Computed values

With DFT (PBE), we obtain for a (100) film of Ta<sub>3</sub>B<sub>2</sub> (roughly 9 Å in thickness, outermost Ta sites occupied by Nb) a calculated energy gap of 0.0 eV.
Calculations on the (10-11) face of lithium zirconium nitride in P-3m1, #164 (thickness t = 5.0 Å) with r2SCAN meta-GGA yield an E<sub>vac</sub> − E<sub>VBM</sub> of 2.8 eV.
Calculations on Mg<sub>2</sub>ZnS<sub>3</sub> in P-3m1, #164 with HSE06@PBE yield a calculated minimum direct band gap of 3.284 eV.
With optB88-vdW, we obtain for CaZn<sub>2</sub>Si<sub>2</sub> in Imm2, #44 a D(E) averaged from about 0.4 eV below to about 0.4 eV above E<sub>F</sub> of 0.241 states/eV per atom.
Calculations on a neutral Ta vacancy in Ta2O5 in Cmmm (28-atom cell) with DFT-LDA (remark: doubtful: the moment doesn't fit the electron count, so bands are partly filled on this k-mesh) yield a total spin moment per cell of 2.105 μB and a largest single-site spin moment (m<sub>max</sub>) of 0.591 μB.
Calculations on a Nb-for-Ta substitution (12-fold site) in Ta<sub>3</sub>W<sub>4</sub>Mo in Pmm2, #25 (doped with 16.7% niobium) with r2SCAN meta-GGA yield a D(E) averaged from about 0.4 eV below to about 0.4 eV above E<sub>F</sub> of 0.722 states/eV per atom.
With r2SCAN meta-GGA, we obtain for TaAsP in C2/m a volume of 17 Å³/atom.
With PBE+D3, we obtain for the (11-20) surface of wurtzite InSb in P63mc (11.7 Å film) an E<sub>vac</sub> − E<sub>VBM</sub> of 4.6 eV. In experiments on InSb (F-43m), the ionisation energy is 4.8 eV (photoemission threshold).
Calculations on ScAlN2 in C2/m with SevenNet-0 (machine-learned potential) yield a volume of 10 Å³/atom.
With MACE-MPA-0 (machine-learned potential), we obtain for the (010) face of ordered In<sub>0.75</sub>Ga<sub>0.25</sub>N in Cm, #8 (thickness t = 6.9 Å) a specific surface energy of 1.3 J/m^2.
Calculations on the (0001) surface of hexagonal diamond Si in P63/mmc (12.7 Å film, hydrogen-capped) with HSE06@PBE yield an E<sub>vac</sub> − E<sub>CBM</sub> of 3.5 eV.
Calculations on the (110) surface of rutile SnO2 in P42/mnm (10.2 Å film) with DFT (PBE) yield an E<sub>vac</sub> − E<sub>VBM</sub> of 7.3 eV. Experiment gives SnO2 (rutile, P42/mnm) an ionisation energy of 8.5 eV.
With r2SCAN meta-GGA, we obtain for the (110) face of W<sub>2</sub>Mo in Cmme, #67 (thickness t = 6.4 Å) a D(E) averaged from about 0.2 eV below to about 0.2 eV above E<sub>F</sub> of 0.884 states/eV per atom.
Calculations on FePtNi in Cm, #8 with DFT (PBE) yield a D(E) averaged from about 0.4 eV below to about 0.4 eV above E<sub>F</sub> of 0.980 states/eV per atom, a spin polarization P close to the Fermi level of -50.67 % and a largest single-site spin moment (m<sub>max</sub>) of 2.933 μB.
With rev-vdW-DF2, we obtain for a Br-for-Se substitution in PtSeTe in P3m1, #156 (on 1 of 9 sublattice sites) a D(E) averaged from about 0.4 eV below to about 0.4 eV above E<sub>F</sub> of 0.354 states/eV per atom.
Calculations on Ta4RuNi in I422 with DFT (PBE) yield a volume of 17 Å³/atom.